First-principles data

| formula | symmetry | method | result | observed |
|---|---|---|---|---|
| ScMgB (scandium magnesium boride) | P-3m1, no. 164 | r2SCAN | reflectance dip wavelength 400 nm; reflectivity at the dip 40 % | - |
| C₁₂H₁₈N₂S₄ | P2₁/c, no. 14 | r2SCAN+rVV10 | electron density-of-states effective mass 10 m_e; NC (300 K) 8.4e+20 cm⁻³; energy distance from the lowest conduction band to the next 0.00 eV; effective mass of a hole (m*h) 4.0 m_e; valence-band density-of-states effective mass 3.5 m_e; VB effective density of states at room temperature 1.7e+20 cm⁻³ | - |
| RbAgThCl6 | P-31c | r2SCAN+rVV10 | ΔE_hull 67 meV atom⁻¹; cohesive energy per atom 4.09 eV atom⁻¹; theoretical density 3.52 g/cm3; ΔHf (incl. SOC) -2.068 eV atom⁻¹ | - |
| CsVMo₂O₈ (cesium vanadium molybdenum oxide) | P-3m1, no. 164 | r2SCAN+U shifted to the HSE06 gap | long-wavelength refractive index 1.88; optical permittivity ε_opt 3.55; 589 nm refractive index 1.94; Δn(λ → ∞) 0.017; Δn at 589 nm 0.036; direct optical absorption onset E_onset at 1 μm⁻¹ 2.93 eV | - |
| intermetallic FrInBi₂ | C2/c, no. 15 | r2SCAN+rVV10 | Fermi-level DOS including spin-orbit effects 0.19 per eV per atom | - |
| intermetallic MgNiGa₂ | Cmcm, no. 63 | r2SCAN | unscreened Drude plasma frequency ħω_p 6.01 eV; lowest of the three principal unscreened plasma energies 4.58 eV; position of the lowest plasmon resonance 14.58 eV; solar absorptance of an opaque sample 35 %; visible light transmission (VLT) through a 10 nm film 24 %; bandwidth of hyperbolic dispersion 0.00 eV | - |
| RbCuPtSe₃ (rubidium copper platinum selenide) | P2₁/m, no. 11 | r2SCAN+rVV10 | formation enthalpy -0.61 eV atom⁻¹ | - |
| Zr3O | P6322 | r2SCAN | ε′(633 nm) 4.9; imaginary part of the dielectric function at 633 nm 21 | - |
| intermetallic YMg₂Au₈ | C2/m, no. 12 | r2SCAN | ε′(633 nm) -15; imaginary part of the dielectric function at 633 nm 20 | - |
| GeO₂ | Ama2, no. 40 | r2SCAN shifted to the HSE06 gap | index of refraction along a at a wavelength of 589 nm 1.61; nb(589 nm) 1.60; refractive index along the c axis at 589 nm 1.61 | GeO2 (P3221): refractive index 1.695 (single crystal, at 589 nm, in the basal plane, polarizing microscope); GeO2 (quartz type, P3121): refractive index 1.724 (single crystal, at 589 nm, along c) |
| SrCuZrS₃ (strontium copper zirconium sulfide) | Cmcm, no. 63 | HSE06 | calculated electronic band gap 0.00 eV | - |
| NaPbCl3 | Cmcm | r2SCAN+rVV10 shifted to the HSE06 gap | long-wavelength refractive index 1.93; optical permittivity ε_opt 3.72; 589 nm refractive index 1.99; Δn(λ → ∞) 0.030; Δn at 589 nm 0.030; νd 23 | - |